Calculated properties

We ran r2SCAN on filled skutterudite Fe₄LaP₁₂ and found that its D(E) averaged from about 0.4 eV below to about 0.4 eV above E_F is 0.294 states/eV per atom.
We ran TPSS on the (111) surface plane of ceria (CeO₂) (6.3 Å film) and found that its electron affinity (EA) is 4.4 eV. Experiment gives CeO2 (Fm-3m) an electron affinity of 4 eV (from conduction band minimum versus vacuum).
We ran r2SCAN+D3(BJ) on the (112̄0) NSr₂ surface (R3̄m, rhombohedral) (9.5 Å film) and found that its D(E) averaged from about 0.2 eV below to about 0.2 eV above E_F is 0.355 states/eV per atom.
We ran PET-OMat-S (machine-learned potential) on BaSr3Pb4 (Cm) and found that its bulk elastic modulus is 27 GPa.
We ran rev-vdW-DF2 on the (112̄0) ordered Cd₀.₅Zn₀.₅Se surface (P3m1, trigonal) (6.2 Å film) and found that its E_vac − E_VBM is 6.0 eV.
When the (010) ordered Sc₀.₇₅Al₀.₂₅N surface (C2/m, monoclinic) (6.2 Å film) is calculated with PBEsol (remark: doubtful: the cells may differ in a second way, such as a distortion that only some of them made, so their differences needn't come from the stated change), the electron affinity (EA) is 2.6 eV.
When the (112̄0) CdPbSeTe surface (P3m1, trigonal) (6.9 Å film) is calculated with LAK, the electron affinity (EA) is 3.2 eV.
We ran LDA on a sheet of Cr2Cl3Br3 (R3) (1 layer) (remark: doubtful) and found that its E_vac − E_VBM is 6.3 eV.
We ran rev-vdW-DF2 on 3R-NbSe₂ and found that its mean Fermi speed is 2.399 10⁵ m/s.
When the (0001) surface of corundum-type In2O3 (R-3c) (4.9 Å film) is calculated with LDA, the surface formation energy is 1.5 J m-2.
When the (110) β-cristobalite O₂Si surface (I4̄2d, tetragonal) (7.1 Å film) is calculated with RPBE+D3 (remark: doubtful: it includes the strain energy of another functional's geometry), the surface formation energy is 1.9 J m-2. When O2Si (amorphous) is measured, the mean surface energy is 0.27 J/m² (surface enthalpy).
We ran TPSS on a freestanding sheet of r-BN (5 layers) (remark: doubtful) and found that its electron affinity (EA) is 1.2 eV. In experiments on BN (cubic, F-43m), the electron affinity is -0.3 eV.
We ran r2SCAN on the (101̄0) wurtzite MgTe surface (16.0 Å film) and found that its E_vac − E_VBM is 6.1 eV.
We ran PBE on Ge₃Si₂Sn (I4̄m2, tetragonal) and found that its bulk elastic modulus is 63 GPa.
When a neutral vacant Ga site (VGa) in AsGa (P3m1, trigonal) (36-atom cell) is calculated with PBE (remark: doubtful), the total spin magnetic moment of the cell is 0.233 Bohr magnetons and the maximum site-projected spin moment is 0.026 Bohr magnetons.
We ran PBEsol on the (001) F₂Fe surface (P4₂/mnm, tetragonal) (5.6 Å film) (remark: not the ground state) and found that its mean nearest-neighbour distance is 1.922 Å, its film thickness measured between the outermost atomic centers is 4.075 Å and its separation of the closest pair of atoms is 1.914 Å.
We ran LDA on the (112̄0) AlAsIn₂P₂ surface (P3m1, trigonal) (4.2 Å film) and found that its E_vac − E_VBM is 5.6 eV.
We ran PBEsol on the (112̄0) CHfTi surface (R3m, rhombohedral) (7.9 Å film) and found that its D(E) averaged from about 0.2 eV below to about 0.2 eV above E_F is 0.887 states/eV per atom.
When a (001)-oriented film of NiSi (about 11 Å thick, with Al for the outermost Si) is calculated with PBE, the mean nearest-neighbour distance is 2.283 Å, the vertical height h between the lowest and highest atoms is 10.08 Å and the substituent–host nearest-neighbor distance in the film is 2.335 Å.
We ran PBE on the (101̄0) AgCo surface (R3̄m, rhombohedral) (5.5 Å film) and found that its net magnetic moment μ is 0.9 μB per atom.
We ran EAM (force field) on the (001) CuW surface (Cmme, orthorhombic) (8.0 Å film) and found that its surface formation energy is 3.0 J m-2.
We ran PBEsol on the (110) BCoFe surface (Fmmm, orthorhombic) (7.1 Å film) and found that its D(E) averaged from about 0.2 eV below to about 0.2 eV above E_F is 0.767 states/eV per atom, its spin polarization P close to the Fermi level is -33.69 % and its maximum site-projected spin moment is 2.648 Bohr magnetons.
When BaO₆SbSrV (F4̄3m, cubic) is calculated with PBE+U (remark: doubtful), the D(E) averaged from about 0.4 eV below to about 0.4 eV above E_F is 0.322 states/eV per atom and the spin polarization P close to the Fermi level is 100 %.
We ran PBE on the (110) C-type Lu₂O₇Si₂ surface (10.6 Å film) and found that its calculated lowest direct bandgap is 4.211 eV. In experiments on bulk Lu2O7Si2 (C2/m), the optical gap is 7.15 eV (10 K, exciton peak in synchrotron VUV luminescence excitation).